Measurements on Ni2HfGa (Fm-3m) find a volume of 13.81 Å³/atom (diffraction). Within BEEF-vdW, L21 Ni2HfGa is found to have a volume of 14.2 Å³ per atom.
Within DFT-LDA, defect chalcopyrite HgGa2Se4 (I-4) is found to have a volume of 24.3 Å³ per atom.